DFT results

## ordered Ga0.5Al0.5N [#8], O(N) (site 4 of 6), 1 of 18 replaced
PBE results
energy of substitution: -0.57 eV

## La2CCl [#166], (11-20) surface plane, 7.6 Å slab
PBEsol results
E_surf: 1.01 J m⁻²

## Al6As5P [P31m]
RPBE results
remark: doubtful
electron effective mass m*: 0.32 m₀

## cubic potassium tantalate
PBE results
a-axis lattice constant: 4.029 Å
measured: a = 3.989 Å (single crystal)

## 4H-lead iodide, nanosheet, 2L
RPBE+D3 results
conduction band minimum below the vacuum level: 3.62 eV

## 3R-niobium diselenide, nanosheet, 4L
MS2 results
electronic density of states near the Fermi level (within about 0.2 eV): 0.846 states/eV per atom

## 4H-silicon carbide
r2SCAN+rVV10 results
remark: doubtful: it includes the strain energy of another functional's geometry
ΔHf: -0.36 eV per atom
measured: formation enthalpy = -66.6 kJ/mol (4H)

## 4H-carbon, (0001) surface plane, hydrogen-terminated film, 8.3 Å thick
MACE-MPA-0 (machine-learned potential) results
surface energy referenced to the bulk and molecular H2: -1.778 J m⁻²

## rutile MgF2 [P42/mnm], S substituting for F, under +1.5% of biaxial strain in the (001) plane, 1 in 16
PBE results
net magnetic moment of the simulation cell (spin only): 1 μB
largest single-site spin moment (m_max): 0.526 μB

## rock-salt KCl [Fm-3m], (001) surface, 12.4 Å film
PBE+D3(BJ) results
VBM depth below vacuum: 6.22 eV
measured: KCl (Fm-3m): ionisation energy = 8.72 eV (photoelectric threshold)

## rock-salt tantalum carbide [#225], (001) surface plane, 6.7 Å slab
PBEsol results
electronic density of states near the Fermi level (within about 0.2 eV): 0.352 states/eV per atom

## gallium carbide (Ga13C2) [#166], neutral H(i), supercell size: 30 atoms
PBEsol results
electronic density of states near the Fermi level (within about 0.4 eV): 0.207 states/eV per atom

## niobium molybdenum arsenide (NbMoAs2) [#11], (010) surface plane, 3.5 Å slab
PET-MAD-S 1.6 (machine-learned potential) results
E_surf: 1.27 J m⁻²

## tungsten niobium rhenium sulfide (W2NbReS8), nanosheet
SCAN results
remark: doubtful: it includes the strain energy of another functional's geometry
ΔHf: -0.91 eV per atom

## Sn2SiGe3 [#156]
WC results
remark: doubtful: it includes the strain energy of another functional's geometry
ΔHf: 0.08 eV per atom

## titanium vanadium carbide (TiVC2) [#166], (11-20) surface plane, 6.0 Å slab
PBE results
electronic density of states near the Fermi level (within about 0.2 eV): 0.487 states/eV per atom

## germanium triphosphide (GeP3) [#166]
PET-MAD-S 1.6 (machine-learned potential) results
volume: 17.9 Å³ per atom
measured: volume = 17.81 Å³/atom (diffraction)

## L12 Pt3Sc, Li(Pt), 4.17% Li doping
r2SCAN results
remark: doubtful
electronic density of states near the Fermi level (within about 0.4 eV): 0.527 states/eV per atom

## Pb2SSe [P4/mmm]
r2SCAN+rVV10 results
calculated band gap: 0.52 eV
measured: PbS0.5Se0.5 (alloy, Fm-3m): band gap = 0.33 eV (300 K)

## Y2Al4InGaN8 [C2/m]
LDA results
remark: doubtful: it includes the strain energy of another functional's geometry
ΔH_mix relative to YAl2InN4 (P2/m) and YAl2GaN4 (P2/m): 6.150 meV atom⁻¹

## Sn3S2Se4, nanosheet
r2SCAN results
VBM depth below vacuum: 6.46 eV

## B2 ruthenium aluminide, (110) surface plane, 8.4 Å slab
PET-MAD-S 1.6 (machine-learned potential) results
E_surf: 2.43 J m⁻²

## ordered Al0.5Ga0.5P [#115]
PBE results
volume: 21.1 Å³ per atom

## ordered ScIn0.5Ga0.5O3 [#146], neutral Ga(In), supercell size: 40 atoms
PBE results
mean outward relaxation of the nearest neighbours around the defect: -0.119 Å
largest host-atom relaxation distance: 0.192 Å

## CrMoO5S [#6]
PET-OMat-S+D3(BJ) (machine-learned potential) results
volume: 17.1 Å³ per atom

## 1T-tin disulfide
TPSS results
remark: doubtful: it includes the strain energy of another functional's geometry
ΔHf: -0.41 eV per atom
measured: formation enthalpy = -153 kJ/mol

## indium monosulfide (InS) [#187], nanosheet, 3L
PBE+D3(BJ) results
conduction band minimum below the vacuum level: 4.79 eV

## wurtzite magnesium telluride, (10-10) surface plane, 7.9 Å slab
PBEsol+D3 results
calculated band gap: 2.50 eV
measured: bulk MgTe (β, wurtzite, P63mc): band gap = 3.49 eV (direct)

## ordered AgIn0.5Ga0.5Te2 [#82]
PBEsol results
remark: doubtful: it includes the strain energy of another functional's geometry
ΔH_mix relative to AgInTe2 (I-42d) and AgGaTe2 (I-42d): 1.607 meV atom⁻¹

## MgCd3ZnTe5 [R3m], (11-20) surface, 4.5 Å film
PBEsol results
VBM depth below vacuum: 5.50 eV

## ordered LiSbSe1.5S0.5 [#1]
PET-OMat-S (machine-learned potential) results
bulk modulus K: 20 GPa

## magnesium cadmium zinc selenide (Mg2CdZn3Se6) [#157]
LDA results
calculated band gap: 1.33 eV